DFT results

* Pb<sub>4</sub>SnSe<sub>5</sub> (R-3m), (11-20) slab, film 8.7 angstroms in thickness: PBE calculated band gap E<sub>g</sub> 0.95 eV
* ZrTiO<sub>4</sub> (I-4m2), (100) slab, film 7.8 angstroms in thickness: PBEsol calculated band gap E<sub>g</sub> 2.92 eV [lab value: bulk ZrTiO4 (alloy, Pbcn): band gap 3.65 eV (diffuse reflectance at room temperature)]
* CsAlO<sub>2</sub> (Fd-3m): HSE06@PBE calculated widest DOS gap near the Fermi level E<sub>F</sub> 5.957 eV, calculated energy separation between the highest filled and lowest empty states 5.957 eV
* TiVGe<sub>2</sub>Si<sub>2</sub> (F222): r²SCAN near-Fermi-level density of states (DOS, window half-width ≈ 0.4 eV) 0.357 states/eV per atom
* TiO<sub>2</sub> (Pnma), (010) slab, film 3.7 angstroms in thickness: PBEsol ionization energy 7.85 eV [lab value: TiO2 (phase not stated): ionisation energy 7.3 eV]
* NaCl-type InTe, (001) slab, film 9.4 angstroms in thickness: PBE near-Fermi-level density of states (DOS, window half-width ≈ 0.2 eV) 0.434 states/eV per atom
* PbCdI4 (P2/m): MACE-MPA-0+D3(BJ) (machine-learned potential) E<sub>f</sub> -0.92 eV/atom
* ScVAs<sub>2</sub>Cl<sub>2</sub> (Pm), sheet, 1L: PBE+D3(BJ) (remark: doubtful) vacuum work function 5.02 eV
* TlGaSeTe (P-6m2), arsenic substituting for tellurium, 1/8 substitution: PBE+D3(BJ) ΔE<sub>sub</sub> 0.77 eV
* Ti<sub>3</sub>VWSi<sub>3</sub> (P6<sub>3</sub>22): r²SCAN E<sub>f</sub> -0.71 eV/atom
* InSc2N3 (Immm), (010) surface, 9.1 Å film: PBEsol ionization energy 4.12 eV
* HfZr2CN2 (P3m1), neutral Hf-on-Zr antisite (next to 3 C and 3 N), 24-atom cell: PBEsol near-Fermi-level density of states (DOS, window half-width ≈ 0.4 eV) 0.292 states/eV per atom
* Ge<sub>2</sub>Si (I-4m2), (100) slab, 8.0 Å layer with hydrogen surface passivation: HSE03 calculated smallest valence-to-conduction band gap at the same k-point 1.723 eV
* rock-salt PbTe (Fm-3m): PBEsol E<sub>f</sub> -0.37 eV/atom [lab value: formation enthalpy -70.6 kJ/mol (at 298 K)]
* ilmenite-type LiTaO<sub>3</sub>: PBEsol c<sub>44</sub> 18.50 GPa, Poisson's ratio from the Hill-averaged bulk and shear moduli 0.315, polycrystalline P-wave velocity 4.470 km/s, polycrystalline shear wave velocity 2.322 km/s, elastic Debye temperature θ<sub>D</sub> 346.5 K [lab value: LiTaO3 (R3c): longitudinal speed of sound 6.19 km/s (acoustic velocity for backward Brillouin scattering), transverse speed of sound 3.6 km/s, Debye temperature 452 K (single crystal, diffraction); LiTaO3 (trigonal, R3c): Poisson's ratio 0.207 (298 K, Hill average of measured adiabatic single-crystal elastic constants)]
* SiO<sub>2</sub> (Ima2), nitrogen substituting for oxygen (site 3 of 3), 6.25% N-doped: PBEsol total spin magnetic moment of the cell 1 Bohr magnetons, maximum spin magnetic moment on a single atom 0.499 Bohr magnetons
* Ba2H3NSe6 (P-62m): r²SCAN lattice parameter a 8.617 Å, cell length c 4.603 Å, density 4.295 g/cc, mean nearest-neighbor separation 1.913 Å, average distance d<sub>avg</sub> from Ba to the 15 nearest atoms 3.566 Å
* Ti4CdAlC2 (P-6m2), (11-20) surface, 6.1 Å film: PBEsol mean nearest-neighbor separation 2.197 Å, extent of the slab's atomic coordinates along the surface normal 4.454 Å, minimum distance between any two atoms 1.956 Å
* C (Fd-3m), (111) surface, 16.4 Å film, hydrogen-capped: HSE06 calculated band gap E<sub>g</sub> 3.24 eV [lab value: bulk C (diamond, Fd-3m): band gap 5.47 eV (300 K)]
* GeBi2Te4 (R-3m), neutral Ge interstitial, 28-atom cell, from the pure elements: rVV10 formation energy 1.78 eV
* CoCu<sub>2</sub> (I4/mmm): SevenNet-l3i5 (machine-learned potential) (remark: without LO-TO splitting) highest-frequency Γ mode without LO–TO splitting 308 cm-1
* K2BiAsSnS6 (P3): LDA m<sub>h</sub>* (harmonic average over directions) 0.808 m_e, G<sub>VRH</sub> 15.82 GPa, VRH-averaged elastic modulus E 41.34 GPa, max. Γ phonon freq. (computed cell) 332.9 cm-1, enthalpy of mixing ΔH<sub>mix</sub> from the P-3 end members K<sub>2</sub>As<sub>2</sub>SnS<sub>6</sub> and K<sub>2</sub>Bi<sub>2</sub>SnS<sub>6</sub> 18.52 meV per atom, Poisson's ratio from the Hill-averaged bulk and shear moduli 0.306
* full-Heusler TaFe2Al (Fm-3m), Au substituting for Fe, 1 in 16: SevenNet-l3i5+D3(BJ) (machine-learned potential) ΔE<sub>sub</sub> 1.26 eV
* scheelite ZrGeO<sub>4</sub>, (001) slab, film 7.9 angstroms in thickness: r²SCAN CBM depth below vacuum 3.33 eV
* zinc-blende InP (F-43m), (110) surface, 22.9 Å film: PET-OMAD-S (machine-learned potential) specific surface energy 0.70 J m-2 [lab value: surface energy 0.86 J/m² ((110) face, fracture surface energy)]
* TaMoTeSe<sub>3</sub>, sheet: PBEsol (remark: doubtful) near-Fermi-level density of states (DOS, window half-width ≈ 0.4 eV) 0.539 states/eV per atom
* Ga<sub>3</sub>AsSb<sub>2</sub> (Imm2), (100) slab, film 6.3 angstroms in thickness: WC calculated band gap E<sub>g</sub> 0.00 eV
* TiGeSi (Fdd2): PBEsol average volume per atom 14.6 Å³ per atom
* Li2GeO3 (Cmc21), (100) surface, 14.4 Å film: HSE06@PBE calculated smallest valence-to-conduction band gap at the same k-point 5.604 eV [lab value: bulk Li2GeO3 (Cmc21): optical gap 6.0 eV]
* moncheite (PtTe<sub>2</sub>): PBEsol near-Fermi-level density of states (DOS, window half-width ≈ 0.2 eV) 0.406 states/eV per atom
* HfZr<sub>2</sub>TiO<sub>8</sub> (I-42m), neutral zirconium monovacancy, 24-atom supercell, referenced to the pure elements: PBEsol (remark: doubtful: the cell isn't fully relaxed) formation energy 16.89 eV
* GaVC2 (R3m), W substituting for V, 1 in 7: PBEsol calculated widest DOS gap near the Fermi level E<sub>F</sub> 0.568 eV, calculated energy separation between the highest filled and lowest empty states 0.000 eV